Calculated properties

The (010) surface of Ti3VO8 (Immm) (9.7 Å film) was studied in HSE06 hybrid DFT, where its calculated band gap equals 2.1 eV.
monoclinic P2PtRb4 (C2/m) was studied in WC, where its calculated band gap equals 0.0 eV.
Within HSE06 hybrid DFT, tetragonal Co2CuMo (I4/mmm) is found to have a calculated band gap of 0.0 eV.
Within HSE06 hybrid DFT, cubic BaNbO6SrTa (F-43m) is found to have a calculated band gap of 0.0 eV.
Within DFT-LDA, orthorhombic Ag2GeHgS2Te2 (Fmm2) is found to have a calculated band gap of 0.0 eV.
Within HSE06 hybrid DFT, orthorhombic MgO3Zn2 (C2221) is found to have a calculated band gap of 3.2 eV. In the lab, MgO3Zn2 (alloy, P63mc) shows a band gap of 3.99 eV (film, optical transmission).
Within HSE12, monoclinic Mo2SSeTe4W (Cm) is found to have a calculated band gap of 1.5 eV.
the (11-20) hexagonal GaNiV surface (P-6m2) (6.1 Å thick film) was studied in HSE03, where its calculated band gap equals 0.0 eV.
monoclinic Ag2CuO (C2/m) was studied in HSEsol, where its calculated band gap equals 0.0 eV.
Within HSE06+D3(BJ), a 2D sheet of monoclinic S2Se2TiZr (P2/m) (1-layer) is found to have a calculated band gap of 0.6 eV.
monoclinic Se3TeZr2 (Cc) was studied in rVV10, where its calculated band gap equals 0.0 eV.
A (110)-oriented slab of BiCaPd (about 7 Å thick, with strontium in place of the outermost calcium) was studied in HSE06 hybrid DFT, where its calculated band gap equals 0.0 eV.
Within HSE03, the (001) surface of Ba2IrO3 (Immm) (13.3 Å film) is found to have a calculated band gap of 0.0 eV.
orthorhombic AlLiSe2 (Pna21) was studied in HSE06 hybrid DFT, where its calculated band gap equals 4.2 eV. When it is measured, the band gap is 3.6 eV (powder, optical band gap).
the (10-10) hexagonal FeGa3Nb2 surface (P63/mmc) (13.1 Å thick film) was studied in HISS, where its calculated band gap equals 0.0 eV.
Within HSE06 hybrid DFT, cubic BIr6Y2 (Fm-3m) is found to have a calculated band gap of 0.0 eV.
Ge5SeS5 (P1) was studied in HSE06 hybrid DFT, where its calculated band gap equals 0.0 eV.
rhombohedral CGe5Pb2Si4 (R3) was studied in HSE06 hybrid DFT, where its calculated band gap equals 0.0 eV.
orthorhombic CuNaTe3Zr (Pnma) was studied in SCAN+rVV10, where its calculated band gap equals 0.2 eV.
Within HSE06 hybrid DFT, the (001) monoclinic BiIn4 surface (C2/m) (11.0 Å thick film) is found to have a calculated band gap of 0.0 eV.
Within r2SCAN+rVV10, the (010) monoclinic Lu2O7Si2 surface (P21/c) (15.9 Å thick film) is found to have a calculated band gap of 4.6 eV. In experiments on bulk Lu2O7Si2 (C2/m), the optical gap is 7.15 eV (10 K, exciton peak in synchrotron VUV luminescence excitation).
Within r2SCAN+D3(BJ)-ATM, the (010) monoclinic Hg2ORb4 surface (C2/m) (6.3 Å thick film) is found to have a calculated band gap of 0.0 eV.
the (100) tetragonal Pt4Sn surface (I4/m) (9.4 Å thick film) was studied in HSE06 hybrid DFT, where its calculated band gap equals 0.0 eV.
A (11-20)-oriented slab of HgS3Zn2 (approximately 8 Å thick, indexed in the unit cell of the ordered structure) was studied in HSEsol, where its calculated band gap equals 2.6 eV.